{"formula": "Ba2SiO2S2", "sg": "P21/m", "xc": "evGW0@r2SCAN", "calculated bandgap [eV]": 5.22}
{"formula": "C₂₈H₂₀N₂O₄", "sg": "C2/c", "xc": "r2SCAN+rVV10", "calculated bandgap [eV]": 1.20}
{"formula": "Na₄Li₄HfZrO₈", "sg": "P1̄", "xc": "LDA+U", "calculated bandgap [eV]": 3.41}
{"formula": "LaPd₄Al₃", "sg": "C2/m", "case": "+2% biaxial strain in the (0001) plane", "xc": "HSE06 hybrid DFT", "calculated bandgap [eV]": 0.00}
{"formula": "4H-ZnS", "case": "-1% uniaxial strain along [1-100]", "xc": "r2SCAN meta-GGA", "calculated bandgap [eV]": 2.73, "experiment": "unstrained ZnS (4H, P63mc): band gap 3.85 eV"}
{"formula": "Na2H11PO8", "sg": "Pmn21", "case": "+1.5% uniaxial strain along [100]", "xc": "DFT-LDA", "calculated bandgap [eV]": 5.36}
{"formula": "AgIn₃As₂Te₂", "sg": "P4̄m2", "case": "+2.25% shear strain between [001] and [100]", "xc": "PBE0", "calculated bandgap [eV]": 0.77}
{"formula": "LiNbIrAl", "sg": "P4̄2m", "xc": "r2SCAN+SOC", "calculated bandgap [eV]": 0.00}
{"formula": "Cd₂GeSiN₄", "sg": "I4̄2m", "case": "-1.5% biaxial strain in the (001) plane", "xc": "MS-B86bl", "calculated bandgap [eV]": 0.59}
{"formula": "MgCu₈", "sg": "I4/mmm", "case": "on the lattice of MgZn8", "xc": "r2SCAN meta-GGA", "calculated bandgap [eV]": 0.00}
{"formula": "HfTiSSe3", "sg": "Pm", "case": "+3% shear strain between [010] and [100]", "xc": "HSE06+D3(BJ)", "calculated bandgap [eV]": 0.50}
{"formula": "C12H4F4Cl2O2", "sg": "P-1", "case": "at 3 GPa", "xc": "HSE06+D3(BJ)", "calculated bandgap [eV]": 1.96}
{"formula": "Hf3Zr3PdSb2", "sg": "P-62m", "case": "+4.5% biaxial strain in the (0001) plane", "xc": "WC", "calculated bandgap [eV]": 0.00}
{"formula": "V₂IrCo", "sg": "R3̄m", "xc": "HSE12s", "remark": "not the ground state", "calculated bandgap [eV]": 0.00}
{"formula": "CdSiCl₆", "sg": "R3̄", "xc": "GLLB-SC", "calculated bandgap [eV]": 4.29}
{"formula": "HfZrMoSe6", "sg": "R3", "xc": "HSE06+D3(BJ)", "calculated bandgap [eV]": 0.00}
{"formula": "RuIr3", "sg": "Pm-3m", "case": "on the lattice of ZrIr3", "xc": "OFR2", "calculated bandgap [eV]": 0.00}
{"formula": "CrRh₅", "sg": "P4/mmm", "xc": "MS-B86bl", "calculated bandgap [eV]": 0.00}
{"formula": "stannite Cu₂ZnSiS₄", "sg": "I4̄2m", "case": "+0.8% biaxial strain in the (110) plane", "xc": "GGA-PBEsol", "calculated bandgap [eV]": 1.20, "experiment": "unstrained Cu2ZnSiS4 (wurtz-stannite, Pmn21): band gap 2.97 eV (300 K, indirect)"}
{"formula": "AuZnGa2", "sg": "Cmcm", "xc": "GGA-PBEsol", "calculated bandgap [eV]": 0.00}
{"formula": "Cu5AgP", "sg": "P4/mmm", "case": "+6.75% shear strain between [110] and [001]", "xc": "MS2", "calculated bandgap [eV]": 0.00}
{"formula": "Hf₂TiTe₆", "sg": "C2/m", "case": "+2% biaxial strain in the (100) plane", "xc": "r2SCAN+D3(BJ)", "calculated bandgap [eV]": 0.00}
{"formula": "Cu2TiS2Te", "sg": "Imm2", "xc": "r2SCAN meta-GGA", "calculated bandgap [eV]": 0.46}
{"formula": "Y₂GaInN₄", "sg": "Cmmm", "xc": "optB88-vdW", "remark": "doubtful: the cell's symmetry or starting geometry may have kept it from a lower structure", "calculated bandgap [eV]": 0.48}
{"formula": "SrCaIrAuIn₄", "sg": "P1", "case": "+2% biaxial strain in the (001) plane", "xc": "HSE12", "calculated bandgap [eV]": 0.00}
{"formula": "Pb7SSe5Te", "sg": "R3m", "xc": "GW (G0W0@r2SCAN)", "calculated bandgap [eV]": 0.73}
{"formula": "Cl", "sg": "Cmce", "xc": "PBEsol+D3(BJ)", "calculated bandgap [eV]": 2.63}
{"formula": "CaPb3Ge2O8", "sg": "C2", "case": "+1% uniaxial strain along [010], other dimensions held", "xc": "GGA-PBEsol", "calculated bandgap [eV]": 2.86}
{"formula": "Cu3TaS3Te", "sg": "R3m", "xc": "HSE06 hybrid DFT", "calculated bandgap [eV]": 2.52}
{"formula": "C22H14N2", "sg": "P21/c", "xc": "DFT-LDA", "calculated bandgap [eV]": 2.06}
{"formula": "MnBr₂", "sg": "P4/nbm", "xc": "PBEsol+DMFT", "calculated bandgap [eV]": 3.84, "experiment": "MnBr2 (P-3m1): band gap 4.4 eV (film, 1 layer, 1.7 K, scanning tunnelling spectroscopy)"}
{"formula": "ZrNi₅As", "sg": "P4/mmm", "xc": "r2SCAN meta-GGA", "calculated bandgap [eV]": 0.00}